Calculated properties

compound, space group, system, experiment, theory, remark, result
VSnS4, P-3m1, -, -, vdW-DF, doubtful, mean density of states in a window of roughly ±0.2 eV centred on EF 0.452 states/eV per atom; spin polarisation near the Fermi level 95.48 %
B2 RuTi, -, -, "formation enthalpy = -154 kJ/mol, or -0.7981 eV/atom (calorimetry)", r2SCAN, -, formation energy from the elements -0.85 eV per atom
Mn2NdSi2, I4/mmm, -, volume = 16.98 Å³/atom (diffraction), PET-OMat-S (machine-learned potential), -, volume 16.5 Å³ per atom
MgZn2Te3, Imm2, +3% biaxial strain in the (001) plane, -, HSE06+D3(BJ)-ATM, -, calculated minimum direct band gap 2.238 eV
hcp cobalt, P63/mmc, -, "ordered moment = 1.71 μB (powder, for Co)", LDA, -, mean density of states in a window of roughly ±0.2 eV centred on EF 0.804 states/eV per atom; Fermi-surface average of vF 3.918 10⁵ m/s; spin polarisation near the Fermi level -57.17 %; maximum local spin moment 1.604 μ_B
β-sodium disulfide, -, -0.5% uniaxial deformation along [0001], -, PBE+D4, -, calculated minimum direct band gap 1.203 eV
fluorite-type PtSn2, Fm-3m, -2.4% biaxial strain in the (001) plane, -, PBE+SOC, -, mean density of states in a window of roughly ±0.2 eV centred on EF 0.336 states/eV per atom; Fermi-surface average of vF 8.308 10⁵ m/s
high-temperature tetragonal lanthanum cuprate, -, -, La2CuO4 (Cmce): volume = 13.63 Å³/atom (diffraction), MACE-MPA-0 (machine-learned potential), -, volume 13.7 Å³ per atom
fluorite-type nickel disilicide, -, +1.5% (001) biaxial strain, unstrained NiSi2 (Fm-3m): volume = 13.17 Å³/atom (diffraction), r2SCAN, -, volume 13.1 Å³ per atom
Mn2CoFe, Fm-3m, -, -, PBE, -, mean density of states in a window of roughly ±0.2 eV centred on EF 0.902 states/eV per atom; Fermi-surface average of vF 2.778 10⁵ m/s; spin polarisation near the Fermi level 80.99 %; maximum local spin moment 2.381 μ_B
Sc2ZnSe4, -, freestanding sheet, -, PBEsol, -, CBM depth below vacuum 4.39 eV
ordered Ge0.4Si0.6, Cm, -1% (010) biaxial strain, -, rSCAN, -, calculated minimum direct band gap 1.072 eV
B3 aluminum arsenide, -, -, volume = 22.67 Å³/atom (diffraction), PBE+D3, -, volume 23.2 Å³ per atom
ordered Cd0.5Zn0.5S, Ima2, -, -, r2SCAN, -, d_max from S to its first coordination shell 2.542 angstrom
InYN2, R-3m, -, -, GW (G₀W₀@PBEsol), -, calculated minimum direct band gap 2.634 eV
ordered Sc1.5Al1.5YN4, Cm, -1.6% (010) biaxial strain, -, PBE, -, conduction-band effective mass 0.41 m_0